cristobalite-type PNO [I2₁2₁2₁] by PBEsol+D3 => atomic volume 11.8 Å3/atom
LaHgO6I [P312] by rVV10 => atomic volume 15.5 Å3/atom
rhombohedral NiAuIn₂ [R3m] by HISS => atomic volume 19.3 Å3/atom
Rh2Zr3Cd [Fmmm] by mBEEF => atomic volume 21.2 Å3/atom
TiV2CN2 [P3m1] by DFT-PBEsol => atomic volume 9.0 Å3/atom
hexagonal HfZr₂ [P6/mmm], -0.5% equibiaxial strain in (0001) by DFT-r2SCAN => atomic volume 22.5 Å3/atom
tetragonal Ta₇Pt [I4/mmm], uniaxial [100] strain of -1.5% by DFT-PBEsol => atomic volume 17.1 Å3/atom
trigonal In₃SbTe₂ [P3̄m1] by DFT-PBEsol => atomic volume 28.5 Å3/atom
HfAgGa [P-6m2] by DFT-r2SCAN => atomic volume 17.8 Å3/atom
monoclinic Ca₄Cu₃AuGa₂ [Cm], +1% equibiaxial strain in (001) by BEEF-vdW => atomic volume 22.7 Å3/atom
In3GaAs3Sb [Pmm2] by DFT (LDA) => atomic volume 27.6 Å3/atom
hexagonal TaNi₅ [P6̄2m] by DFT-HSE06 => atomic volume 11.5 Å3/atom
trigonal Cd₃Zn₃SeTe₅ [P3m1], uniaxial [0001] strain of +1% by DFT-PBEsol => atomic volume 30.1 Å3/atom
tetragonal Ag₂Pd₃Zn [P4/mmm] by DFT-PBEsol => atomic volume 14.9 Å3/atom
tetragonal V₂Co₃ [I4/mmm], pressure: 16 GPa by DFT-PBEsol => atomic volume 10.5 Å3/atom
orthorhombic MgTe₂ [Pnnm] by DFT-PBEsol => atomic volume 29.6 Å3/atom; vs experiment: MgTe2 (Pa-3): volume 28.89 Å³/atom (diffraction)
CaCl2-type PtO₂ by WC => atomic volume 10.7 Å3/atom
K4PdP2S8 [P-1] by MACE-MPA-0+D3(BJ) (machine-learned potential) => atomic volume 25.5 Å3/atom
CaF2-type CoSi₂, +1% equibiaxial strain in (111) by DFT-PBEsol => atomic volume 12.7 Å3/atom; vs experiment: unstrained CoSi2 (Fm-3m): volume 12.87 Å³/atom (diffraction)
monoclinic SnSi₄O₉ [C2] by vdW-DF2 => atomic volume 11.9 Å3/atom
Pb3SnTe4 [C2/m] by PET-MAD-S 1.6 (machine-learned potential) => atomic volume 34.5 Å3/atom
tetragonal BaRuRhP₂ [I4̄m2] by TPSS => atomic volume 19.8 Å3/atom
monoclinic Cu₂Te₂S [C2/m], +1.5% equibiaxial strain in (001) by DFT-r2SCAN => atomic volume 22.8 Å3/atom
monoclinic Cs₂CaCd₂Te₄ [C2/m] by DFT-r2SCAN => atomic volume 38.8 Å3/atom
monoclinic Ba₂H₂Br₃Cl [Pm] by PET-OMat-S (machine-learned potential) => atomic volume 29.0 Å3/atom
triclinic PdAu₄Sn [P1̄] by DFT-r2SCAN => atomic volume 17.8 Å3/atom
monoclinic Ag₄AuSn [C2] by PET-OMat-S (machine-learned potential) => atomic volume 18.7 Å3/atom
Pb5CdS6 [P-3m1] by DFT-r2SCAN => atomic volume 25.5 Å3/atom
Cs2KPdCl5F [Cm] by r2SCAN+SOC => atomic volume 29.0 Å3/atom
hexagonal LaCuAs [P6₃/mmc] by HISS => atomic volume 21.5 Å3/atom
tetragonal Cd₂SiO₄ [I4̄2d] by DFT-PBEsol => atomic volume 13.6 Å3/atom
orthorhombic V₂Rh₃ [Immm], pressure: 4 GPa by DFT-r2SCAN => atomic volume 13.3 Å3/atom